Computed values

Fe3Al2Si4 in Cmcm by revPBE+D3 => atomic volume 12 Å3/atom; vs expt.: volume 12.81 Å³/atom (293 K, diffraction)
n = 2 Ruddlesden–Popper Sr$_3$Ti$_2$O$_7$, using the r²SCAN-relaxed structure by r2SCAN0 => calculated minimum direct energy gap 4.77 eV
cubic perovskite potassium trifluoromanganate by SCAN => site-resolved spin magnetic moment of Mn 4.18 μ_B; vs expt.: ordered moment 5.1 μB (perovskite, for Mn, neutron diffraction)
calcium zinc oxysulfide in P6$_3$mc by r2SCAN+rVV10 => atomic volume 17 Å3/atom
Pb$_2$(VO)$_3$(SeO$_3$)$_5$ in Pnma by HSE06 => atomic volume 15 Å3/atom; vs expt.: volume 14.74 Å³/atom (293 K, diffraction)
beta-CdP2 in P43212 by r2SCAN+rVV10 => static ε$_r$ 11
EuPd$_2$Si$_2$ in I4/mmm by rVV10 => cell length a 4.277 Å, c-axis length 9.997 Å; vs expt.: a = 4.242, c = 9.88 Å (295 K, synchrotron powder X-ray diffraction)
B2 HfRu in Pm-3m by rev-vdW-DF2 => atomic volume 17 Å3/atom; vs expt.: volume 16.90 Å³/atom (diffraction)
rhombohedral cesium trichlorogermanate in R3m by PBE => calculated band-gap energy 2.1 eV
Lu2O3 in Ia-3 by r²SCAN => elastic stiffness coefficient c$_{33}$ 248 GPa, elastic stiffness coefficient c$_{44}$ 83.3 GPa, elastic stiffness coefficient c$_{66}$ 83.3 GPa
barium magnesium niobium oxide in P-3m1 by r²SCAN => electronic dielectric constant 4.49
FeSi-type cobalt monosilicide by HSE06 => cell length a 4.444 Å; vs expt.: a = 4.447 Å (FeSi type (B20), X-ray diffraction)
LiH in Fm-3m by r2SCAN0 => highest Γ phonon frequency (with NAC) 1156 cm-1, Γ-point LO phonon wavenumber 1156 cm-1; vs expt.: zone-centre LO phonon 1114 cm⁻¹
rhombohedral elemental bismuth in R-3m by r²SCAN => longitudinal wave velocity v$_l$ 2.27 km s⁻¹, transverse sound velocity 1.24 km s⁻¹, θ$_{Debye}$ 116 K; vs expt.: longitudinal speed of sound 2.18 km/s (plate (bulk) velocity), transverse speed of sound 1.1 km/s (polycrystal, 293 K), Debye temperature 118 K (calorimetric, from specific heat at very low temperatures)
B2 thallium monobromide by PBE+D3 (remark: D3 may have made this false) => electronic dielectric constant 5.56; vs expt.: electronic permittivity 5.4 (from n squared)
O'3-sodium nickel dioxide by PBE+D3 => atomic volume 10 Å3/atom; vs expt.: volume 9.98 Å³/atom (diffraction)